First-principles data

HfSn2N4 (P2_1/m) | HSE06 | calculated band gap: 2.06 eV
ReCoB, (100) film, about 8 Å thick, with Au for the outermost Co | PW91 | density of states within about 0.2 eV of the Fermi level: 0.649 states/eV per atom
CoNi2Si6 (Immm), (1 1 0) surface plane, d_slab = 9.3 Å | LDA | calculated band gap: 0.00 eV
In (Fm-3m) | GGA-PBEsol | volume: 25.7 Å³ per atom [measured: In (I4/mmm): volume = 25.49 Å³/atom (diffraction)]
Si3C2Ge (Imm2) | MACE-MPA-0 (machine-learned potential) | lowest optical phonon at the zone centre (negative if imaginary): 151.1 cm⁻¹
TiSeTe (P3m1), 2D form, layer count 2 | LDA (remark: doubtful) | work function: 5.06 eV
WC-type NbN (P-6m2), (11-20) surface, 4.4 Å film | LDA | density of states within about 0.2 eV of the Fermi level: 0.867 states/eV per atom
In3P2Sb (I-4m2), neutral Sb antisite on the P site, cell size N_atoms = 30 | GGA-PBEsol | mean outward shift of the defect site's first shell of neighbours: 0.204 Å | largest shift of a host atom: 0.249 Å
Hf2SSe2Te (P3m1), Cl substituting for S, under +1.2% of biaxial strain in the (0001) plane (on the ordered crystal's own axes), 1 in 4 | PBE+D3(BJ) | substitution energy: 0.17 eV
TaRu (R-3m), (11-20) surface plane, d_slab = 4.4 Å | MACE-MPA-0 (machine-learned potential) | surface energy: 2.26 J/m²
ScTaO4 (P-1) | r²SCAN | lattice constant a: 5.001 Å | lattice constant b: 5.123 Å | lattice constant c: 5.219 Å | density: 7.306 g/cm³ | mean distance to the nearest neighbour: 1.982 Å | shortest distance between two atoms: 1.890 Å
γ-Fe2SiO4, Nb replacing Si, on 1 of 4 sublattice sites | LDA | lattice constant a: 8.170 Å | mean distance from the doped site to its 4 nearest neighbours: 1.869 Å | change in volume per atom: 3.379 %